At the r2SCAN meta-GGA level, Co3Si (P6_3/mmc) (uniaxial strain ε = +1% along [0001]) shows a density of states within about 0.2 eV of the Fermi level of 0.910 states/eV per atom, an energy relative to the unstrained cell of 1.477 meV/atom and a uniaxial stress, positive in tension of 4.521 GPa.
At the r2SCAN+D3(BJ)-ATM level, Zr5C4O (R-3m) shows a density of states within about 0.2 eV of the Fermi level of 0.289 states/eV per atom.
At the BEEF-vdW level, mercury(II) sulfide (P3m1) (remark: doubtful: it includes the strain energy of another functional's geometry) shows a formation energy of -0.03 eV per atom. Measurements on HgS (phase not stated) find a formation enthalpy of -58.2 kJ/mol (298 K).
According to HSE12s, AgCd2GaS4 (Pmn2_1) (uniaxial strain ε = -1.2% along [001]) has a computed band gap of 2.40 eV. In experiments on unstrained AgCd2GaS4 (Pmn21), the band gap is 2.28 eV (single crystal, 297 K, optical absorption edge).
At the optB88-vdW level, Cs4CrTe4 (I-42m) shows a largest spin moment on one atom of 2.180 μB.
According to MACE-MPA-0 (machine-learned potential), In3GaP2Sb2 (Amm2) (remark: without LO-TO splitting) has a highest zone-center phonon of 292 cm⁻¹.
According to mBJ, SiC (P3m1) (+2% uniaxial strain along [1-100]) has a hole mass (harmonic mean over directions) of 0.637 m_e and a median energy of the optical transitions of 8.324 eV. As measured, unstrained SiC (phase not stated) has a hole mass of 1 m_e (mean value).
According to GGA-PBEsol, InScS2 (P2) has a density of 4.295 g/cm³, a mean distance to the nearest neighbour of 2.603 Å, a lattice constant a of 7.248 Å, a lattice constant b of 3.363 Å, a lattice constant c of 7.402 Å and a β of the conventional cell of 106.4 °.
At the r2SCAN meta-GGA level, CrFe5Pd (R3m) (remark: doubtful; without LO-TO splitting) shows a highest zone-center phonon of 287 cm⁻¹.
According to SevenNet-0 (machine-learned potential), AsGaCl6 (R-3) (remark: without LO-TO splitting) has a highest zone-center phonon of 278 cm⁻¹.
At the DD-r2SCANH level, KIrTe2 (R-3m) shows a computed band gap of 1.54 eV.
At the SevenNet-l3i5 (machine-learned potential) level, CdZn4O5 (Immm) (uniaxial strain ε = +1.5% along [010]) shows a volume of 11.0 Å³ per atom.
At the r2SCAN+D3(BJ) level, C14H4S12 (P-1) shows a lowest optical phonon at the zone centre (negative if imaginary) of 47.40 cm⁻¹.
At the r2SCAN meta-GGA level, Nb3HfO8 (Pmmm) (uniaxial strain ε = +1% along [100]) shows a density of states within about 0.4 eV of the Fermi level of 0.449 states/eV per atom, an energy relative to the unstrained cell of 0.981 meV/atom and a uniaxial stress, positive in tension of 2.474 GPa.
According to GGA-PBEsol, dibismuth tritelluride (Imm2) has a bulk modulus of 27 GPa. As measured, Bi2Te3 (R-3m) has a bulk modulus of 28.1 GPa (powder, equation-of-state fit below 3.2 GPa).
According to PET-OMat-S (machine-learned potential), TiTa4Cr5 (P4/mmm) has a volume of 14.8 Å³ per atom.
At the GGA-PBEsol level, Mg2La2Sb2As (I4/mmm) shows a formation energy of -0.80 eV per atom.
At the GGA-PBEsol level, LiFe3C (Pm-3m) shows a lattice constant a of 3.733 Å, a density of 5.951 g/cm³ and a mean distance to the nearest neighbour of 2.021 Å.
According to DFT-LDA, USbTe (P4/nmm) has a formation energy of -0.41 eV per atom.
At the GGA-PBEsol level, In4Hf2GeO12 (P1) (lattice fixed to that of In4Hf2SnO12) shows an electron effective mass of 0.27 electron masses.
At the HSE06 hybrid DFT level, Sc3HfAg4 (I4/mmm) (50% unlike-species pairs, I4/mmm ordering) (remark: doubtful: it includes the strain energy of another functional's geometry) shows a formation energy of -0.17 eV per atom.
According to r2SCAN meta-GGA, Al2Ga2BP5 (R3m) (0% unlike-species pairs, R3m ordering) has a formation energy of -0.44 eV per atom.
According to PET-MAD-S 1.6 (machine-learned potential), Sc5Bi4Se (Immm) has a volume of 25.9 Å³ per atom.
According to MACE-MPA-0+D3(BJ) (machine-learned potential), YGaB2O6 (R-3) has a lowest optical phonon at the zone centre (negative if imaginary) of 130.9 cm⁻¹.
According to GFN1-xTB (tight binding), GeSn11 (P31m) has a shear modulus (Hill average) of 19.81 GPa, a Young's modulus (Hill average) of 53.51 GPa, an elastic constant C11 of 87.54 GPa, an elastic constant C12 of 47.42 GPa, an elastic constant C13 of 42.90 GPa and an elastic constant C33 of 95.42 GPa.
At the MACE-MPA-0 (machine-learned potential) level, Y4FeRuCo2 (Pm) ((010) biaxial strain, ε = +1.5%) shows an energy relative to the unstrained cell of 3.149 meV/atom and a mean in-plane stress, positive in tension of 1.578 GPa.
According to PBEsol+DMFT, HfRuGe (P-6m2) has a largest lasting moment of a d shell in the paramagnet of 0.012 μB, a largest instantaneous moment of a d shell of 1.473 μB and a mass enhancement of the quasiparticles of 1.060.
At the HSE06 hybrid DFT level, tetra-auricupride (AuCu) ((100) biaxial strain, ε = -4.5%) shows a density of states within about 0.2 eV of the Fermi level of 0.208 states/eV per atom, a mean Fermi velocity of 13.53 10⁵ m/s and a mean in-plane stress, positive in tension of -6.383 GPa.
According to GGA-PBEsol, Sc3Ti5N8 (R-3m) (uniaxial strain ε = +2% along [1-100]) has a density of states within about 0.4 eV of the Fermi level of 0.350 states/eV per atom, an energy relative to the unstrained cell of 5.228 meV/atom and a uniaxial stress, positive in tension of 8.550 GPa.
At the SevenNet-0 (machine-learned potential) level, MnWP2 (P6_3/mmc) shows an elastic constant C44 of 107.1 GPa, a Poisson's ratio (Hill average) of 0.408, a longitudinal speed of sound in a polycrystal of 4.841 km/s, a transverse speed of sound in a polycrystal of 1.906 km/s and an elastic Debye temperature of 273.5 K.
According to GGA-PBEsol, Er2CF2 (P-3m1) has a volume of 14.3 Å³ per atom.
At the GGA-PBEsol level, NaO2Cl (C2/c) shows a volume of 14.9 Å³ per atom.